Calculated properties

CsTi3GaBi4 [P6/mmm] by r2SCAN+rVV10 -> formation energy -0.33 eV/atom
Be2SiS2Br4 [Ibam] by HSE06 -> computed least direct gap 4.96 eV
ScGa3O6 [R3] by PBE0 (remark: without LO-TO splitting) -> highest zone-center phonon 692 cm-1
BaFeO3 [R3m] by r2SCAN+U -> formation energy -2.21 eV/atom
Ni2Ge [P2_1/m] by PBEsol -> volume 11.8 Å³/atom
Ac2O3(013) slab [Pnma] by r2SCAN+rVV10 -> surface energy 0.97 J/m2
Nb6Ni16Ge3As4 [R-3m], (0001) surface, no spin by r2SCAN -> surface energy 1.79 J/m2
ScMo2In2C2 [P6_3/mmc] by r2SCAN -> magnetic moment 0.00 μB/atom
OsGa2 [I4/mmm] by r2SCAN -> formation energy -0.17 eV/atom
Ac2Si2S7 [Pc] by HSE06 -> computed least direct gap 3.67 eV, computed band gap with spin-orbit coupling 3.62 eV
ThMnRh2 [Fm-3m] by r2SCAN -> formation energy -0.60 eV/atom
ZrSi2N4 [P6_3/mmc], spin-restricted by r2SCAN -> formation energy -1.16 eV/atom
Li3Ca2Rh9As7 [P-6] by r2SCAN+rVV10 -> density 7.79 g/cm³, energy above competing phases 12 meV/atom, cohesive energy 4.73 eV/atom, states at Fermi level 0.46 per eV per atom
Ti24Ta2O53 [C2] by a learned potential, harmonic, on a structure that the potential relaxed and DFT didn't -> lowest optical phonon at Γ (negative if imaginary) by a learned potential 89 cm⁻¹, highest phonon at Γ without the LO shift by a learned potential 852 cm⁻¹, lowest phonon among the waves that double the cell (negative if imaginary) by a learned potential 58 cm⁻¹, most imaginary phonon (negative, or 0 if there is none) by a learned potential 0 cm⁻¹, top of the phonon spectrum by a learned potential 893 cm⁻¹, mean phonon frequency by a learned potential 401 cm⁻¹
NiIr3Si4 [P2_1/m] by r2SCAN -> formation energy -0.68 eV/atom
CaSb [P-62m] by r2SCAN -> magnetic moment 0.00 μB/atom
orthorhombic Fe3B(011) slab by RPBE -> adsorption energy of whole N2 in RPBE -0.50 eV
TiNbN2 [R-3m] by PBEsol -> volume 9.9 Å³/atom
Li3CdAsSe(0001) slab [R-3m] by r2SCAN+rVV10 -> surface energy 0.42 J/m2
MnV2O7(001) slab [P2_1] by r2SCAN+U -> adsorption energy of H2O on a metal or metalloid ion -1.35 eV, adsorption energy of NH3 on a metal or metalloid ion -1.96 eV, adsorption energy of H2O on a metal or metalloid ion less that of NH3 0.61 eV
KGdHfO4 [Pnma] by r2SCAN -> elongation of the equilibrium shape 1.31, flatness of the equilibrium shape 1.56, share of the equilibrium shape on its main form of face 40 %, mean surface energy of the equilibrium shape 0.88 J/m², formation energy of a 5 nm particle -3.207 eV per atom, sphericity of the equilibrium shape 0.86
HfO2 [Pa-3] by r2SCAN -> shear modulus 112 GPa, Young's modulus 294 GPa [experiment: HfO2 (P21/c): shear modulus 109.2 GPa (powder, sonic resonance at room temperature); HfO2 (phase not stated): Young's modulus 220 GPa]
Mg2ZnO3 [I4/mmm] by r2SCAN -> electrons' distance to the next band at their edge 4.70 eV, holes' least distance to the next band, among the states near their edge 0.46 eV, hole mass in the lightest direction 0.59 mₑ, distance from the holes' edge to the other spin's 0.00 eV, holes' distance to the next band at their edge 0.65 eV
MgGa2Te4 [R-3m] by r2SCAN+rVV10 -> formation energy -0.55 eV/atom
Li3La3Sb4 [I-43d] by r2SCAN -> bulk modulus 47 GPa
LiBiO2(OH)2 [P21/c] by r2SCAN+D4 -> magnetic moment 0.00 μB/atom
Zr2NbN3 [I4/mmm], V_N⁰ by r2SCAN -> change of the net moment by a vacancy 0.00 μB
PbLaS [P4/nmm] by r2SCAN+rVV10 -> volume 27.6 Å³/atom
Y7SbI24 [R3] by r2SCAN+rVV10 -> shear modulus 7 GPa, Young's modulus 19 GPa
delafossite CuGaO2 [R-3m], neutral O vacancy by r2SCAN -> change of the net moment by a vacancy 0.00 μB
KFeAs2O7 [P21/c] by r2SCAN+U -> largest atomic moment 4.03 μB, magnetisation 0.00 T, lead of parallel spins over the best other order -12 meV per magnetic atom
Ba2Sr2Ca2H7Cl4F [Pmm2] by HSE06 -> computed least direct gap 3.32 eV, computed band gap with spin-orbit coupling 3.02 eV